First-principles data

Task: estimate the DFT (PBEsol) result for orthorhombic Cu3PAs [Pmm2].
Answer: density of states within about 0.2 eV of the Fermi level 0.486 states/eV per atom

Task: estimate the DFT (r2SCAN) result for trigonal AlTaTiC [P-3m1].
Answer: density of states within about 0.2 eV of the Fermi level 0.257 states/eV per atom

Task: estimate the DFT (r2SCAN) result for Au [Fm-3m].
Answer: density of states within about 0.2 eV of the Fermi level 0.271 states/eV per atom, mean Fermi velocity 14.23 10⁵ m/s, shear modulus (Hill average) 19.10 GPa, Young's modulus (Hill average) 55.04 GPa, elastic constant C11 170.3 GPa and elastic constant C12 147.6 GPa
Measurements on it find a shear modulus of 27 GPa (fcc), a Young's modulus of 79 GPa, a C11 of 192.9 GPa (fcc, single crystal, 298 K, adiabatic) and a C12 of 157 GPa (fcc, single crystal, 298 K).

Q: What does DFT (r2SCAN) give for orthorhombic Ni2CoSi6 [Immm] (+1% uniaxial deformation along [010])?
A: The density of states within about 0.2 eV of the Fermi level is 0.126 states/eV per atom, the energy relative to the unstrained cell is 0.420 meV/atom and the uniaxial stress, positive in tension is 1.246 GPa.

Q: What does DFT (r2SCAN) give for tetragonal Ga6PdCe [P4/mmm] (remark: doubtful: the average over energy may be far from the value at the Fermi level itself, and can even change the other way)?
A: The density of states within about 0.2 eV of the Fermi level is 0.689 states/eV per atom.

Task: estimate the DFT (r2SCAN) result for TlAlAs2 [P4/mmm] (at 1.5 GPa) (remark: doubtful).
Answer: density of states within about 0.2 eV of the Fermi level 0.371 states/eV per atom

Q: What does revPBE give for hexagonal GaCN2 [P63/mmc]?
A: The density of states within about 0.2 eV of the Fermi level is 0.150 states/eV per atom.

Task: estimate the DFT (PBE) result for rock-salt LaP [Fm-3m] (on the lattice of LaSe) (remark: doubtful).
Answer: density of states within about 0.2 eV of the Fermi level 0.070 states/eV per atom

Q: What does DFT (PBE) give for tetragonal Si2GeC [P-4m2] (+0.8% uniaxial deformation along [110])?
A: The density of states within about 0.2 eV of the Fermi level is 0.191 states/eV per atom, the mean Fermi velocity is 4.825 10⁵ m/s, the energy relative to the unstrained cell is 0.448 meV/atom and the uniaxial stress, positive in tension is 1.165 GPa.

Q: What does DFT (PBE) give for tetragonal CuAgTi2 [P4mm]?
A: The density of states within about 0.2 eV of the Fermi level is 0.603 states/eV per atom and the mean Fermi velocity is 3.755 10⁵ m/s.

Q: What does DFT (r2SCAN) give for orthorhombic NiSi [Pnma] (-1.5% (100) biaxial strain)?
A: The density of states within about 0.2 eV of the Fermi level is 0.270 states/eV per atom.

Task: estimate the r²SCAN+SOC result for orthorhombic SnPbCd2S4 [Cmmm].
Answer: density of states within about 0.2 eV of the Fermi level 0.146 states/eV per atom

Q: What does AM05 give for cubic AlNi2Ge [Fm-3m] (in the unit cell of Ni2MnGe)?
A: The density of states within about 0.2 eV of the Fermi level is 0.338 states/eV per atom, the mean Fermi velocity is 7.167 10⁵ m/s and the largest spin moment on one atom is 0.000 μB.

Task: estimate the DFT (PBE) result for tetragonal Al2AgNiRu [I4mm].
Answer: density of states within about 0.2 eV of the Fermi level 0.503 states/eV per atom

Task: estimate the DFT (PBE) result for cubic AgW [Pm-3m] (at 8 GPa).
Answer: density of states within about 0.2 eV of the Fermi level 1.224 states/eV per atom and mean Fermi velocity 3.872 10⁵ m/s

Task: estimate the r²SCAN+rVV10 result for trigonal HfWSTe3 [P3m1].
Answer: density of states within about 0.2 eV of the Fermi level 0.258 states/eV per atom

Q: What does DFT (PBEsol) give for tetragonal NiCoSi4 [P4/mmm] (+2% uniaxial deformation along [001])?
A: The density of states within about 0.2 eV of the Fermi level is 0.207 states/eV per atom.

Q: What does DFT (PBE) give for orthorhombic SnCoH3 [Cmcm] (-1.5% uniaxial deformation along [001])?
A: The density of states within about 0.2 eV of the Fermi level is 0.396 states/eV per atom.

Q: What does DFT (PBEsol) give for orthorhombic Ca2KCsAs2 [Pmmm]?
A: The density of states within about 0.2 eV of the Fermi level is 0.315 states/eV per atom.

Q: What does DFT (PBE) give for rhombohedral TiTaSi2 [R-3m] (in the unit cell of WTiSi2)?
A: The density of states within about 0.2 eV of the Fermi level is 0.580 states/eV per atom and the mean Fermi velocity is 4.220 10⁵ m/s.

Task: estimate the DFT (PBEsol) result for a freestanding sheet of ReTa4S10.
Answer: density of states within about 0.2 eV of the Fermi level 0.478 states/eV per atom

Task: estimate the DFT (PBEsol) result for hexagonal Ir2Nb [P6422] (at 4.5 GPa).
Answer: density of states within about 0.2 eV of the Fermi level 1.015 states/eV per atom

Q: What does RPBE give for orthorhombic Zr4CN3 [Cmmm] (+0.75% (001) biaxial strain)?
A: The density of states within about 0.2 eV of the Fermi level is 0.289 states/eV per atom.

Q: What does DFT (PBE) give for α-Al?
A: The density of states within about 0.2 eV of the Fermi level is 0.394 states/eV per atom, the energy relative to the hcp structure is -32.96 meV/atom, the shear modulus (Hill average) is 36.51 GPa, the Young's modulus (Hill average) is 95.89 GPa, the Poisson's ratio (Hill average) is 0.313 and the longitudinal speed of sound in a polycrystal is 6.996 km/s.
As measured, it has a shear modulus of 25 GPa (fcc, 298 K), a Young's modulus of 71 GPa (350 K), a Poisson's ratio of 0.33 (>99.5% pure) and a longitudinal speed of sound of 6300 m/s (mean value).